| compound | space group | system | theory | remark | result | measured |
|---|---|---|---|---|---|---|
| LiBi4Nb3O14 | C2/c, monoclinic | v_O^{0} (site 3 of 7), 44-site supercell | GW (G₀W₀@r2SCAN) | doubtful | theoretical maximum gap around the Fermi energy 2.194 eV | undoped LiBi4Nb3O14 (C2/c): band gap = 3.0 eV (UV-visible spectra) |
| HgZn2STe2 | P3m1, trigonal | - | r2SCANh | - | theoretical maximum gap around the Fermi energy 0.568 eV; theoretical occupied-unoccupied gap 0.568 eV | - |
| magnesium germanium nitride | I-42d, tetragonal | S_N, 1 of 20 replaced | revTPSS | - | theoretical maximum gap around the Fermi energy 2.359 eV; theoretical occupied-unoccupied gap 0.000 eV | MgGeN2 (Pna21): band gap = 4.28 eV (film, optical transmittance) |
| K2PbCr2O8 | R-3m | neutral O vacancy (site 1 of 2), 26-atom cell | HSE06 | doubtful: the cell's symmetry or starting geometry may have kept it from a lower structure | theoretical maximum gap around the Fermi energy 1.651 eV; theoretical occupied-unoccupied gap 0.000 eV | - |
| MgZnO2 | Pmc2_1, orthorhombic | v_O^{0} (site 1 of 2), 32-site supercell | mBJ | - | theoretical maximum gap around the Fermi energy 3.647 eV; theoretical occupied-unoccupied gap 3.647 eV | MgZnO2 (alloy, P63mc): band gap = 4.5 eV (film) |
| CuZnF5 | C2/c | neutral Zn vacancy, 28-atom cell | HSE12 | not the ground state; doubtful | theoretical maximum gap around the Fermi energy 1.165 eV | - |
| KTaO3 | Pm-3m | Na substituting for K, 1 in 8 | r2SCAN+D3(BJ)-ATM | - | theoretical maximum gap around the Fermi energy 2.659 eV; theoretical occupied-unoccupied gap 2.659 eV | undoped KTaO3 (Pm-3m): band gap = 3.6 eV (powder, diffuse reflectance absorption spectroscopy) |
| BaMgO2 | P4/nmm, tetragonal | S_O (6-fold site), 1 of 16 replaced | PBEsol+D3(BJ) | - | theoretical maximum gap around the Fermi energy 2.618 eV; theoretical occupied-unoccupied gap 2.618 eV | - |